Simulation summary

Q: What does HSE06+D3(BJ) give for trigonal magnesium tin nitride (MgSnN2) (P3m1, trigonal)?
A: The calculated smallest direct gap is 0.728 eV.
Experiment gives MgSnN2 (alloy, Fm-3m) a band gap of 2.3 eV.